Heusler NbCo₂Al (space group Fm3̄m) / DFT (r2SCAN) / density of states within about 0.2 eV of the Fermi level: 0.212 states/eV per atom / mean Fermi velocity: 4.637 10⁵ m/s / spin polarisation near the Fermi level: 99.98 % / largest spin moment on one atom: 1.189 μB; vs experimental value: ordered moment 0.67 μB (for Co)
AgAu₂In (space group Cmc2₁) / DFT (PBEsol) / density: 14.07 g/cm³ / mean distance to the nearest neighbour: 2.807 Å / lattice constant a: 2.961 Å / lattice constant b: 10.63 Å / lattice constant c: 9.248 Å / mean distance from the In site to its 13 nearest neighbours: 3.016 Å
GaCoF₆ (space group R3̄), +1.5% uniaxial strain along [0001] / DFT (PBEsol) / volume: 11.8 Å³/atom
W3MoO12 (space group I4mm) / B3LYP / calculated band gap: 1.83 eV
ScTaS₄ (space group P2/m) / DFT (LDA) / bulk modulus: 50 GPa
Mg₄Mn₃S₆Se (space group R3m) / DFT (r2SCAN) (remark: doubtful) / mean electron mass: 5.68 m_e
TiSiC₂ (space group P6₃mc), +3.6% shear strain between [0001] and [11-20] / DFT (PBEsol) / lowest optical phonon at the zone centre (negative if imaginary): 100.0 cm⁻¹
Zr4Ta4SiGe3 (space group Pm) / DFT (r2SCAN) / energy of formation: -0.73 eV/atom